SOGGA11 gives FeSi-type RuSi (space group P2$_1$3, #198) (+1% uniaxial strain along [110], other dimensions held) a theoretical E$_g$ (direct) of 0.276 eV. As measured, unstrained RuSi (P213) has a band gap of 0.31 eV (activated resistivity).

HSEsol predicts that Ag1 Br6 Cs2 P1 (space group Fm$\bar{3}$m, #225) has a theoretical E$_g$ (direct) of 2.253 eV.

HISS gives the cadmium mercury zinc sulfide CdHgZn$_2$S$_4$ (space group R3m, #160) a theoretical E$_g$ (direct) of 2.078 eV.

rVV10 gives the titanium zirconium tin sulfide TiZrSnS$_6$ (space group Cm, #8) (+0.8% biaxial strain in the (001) plane) a theoretical E$_g$ (direct) of 0.699 eV.

HSE06+D3(BJ) gives the zinc nitride ZnN$_6$ (space group P2$_1$/c, #14) (+1.5% biaxial strain in the (100) plane) a theoretical E$_g$ (direct) of 5.349 eV.

AM05 predicts that the hafnium sulfide HfS$_2$ (space group C2/m, #12) has a theoretical E$_g$ (direct) of 1.131 eV.

HSE06@PBE gives ordered Hg$_{0.25}$Cd$_{0.75}$S (space group P$\bar{4}$m2, #115) a theoretical E$_g$ (direct) of 1.567 eV.

HSE gives Mg4 S4 Te1 Zn1 (space group Imm2, #44) a theoretical E$_g$ (direct) of 2.609 eV.